Simulation summary

formula	symmetry	functional	result	lab value
SrS2	I4/mcm, no. 140	hybrid DFT (HSE06)	calculated bandgap 2.4 eV	SrS2 (C2/c): band gap 2.47 eV (nanostructure, diffuse reflectance)
inverse trirutile WCr2O6	-	derived from harmonic phonons (r²SCAN+U, with PBEsol+U's Born charges)	C_V/V (r2SCAN+U, harmonic, T = 298 K) 2.84 MJ/(m³·K)	-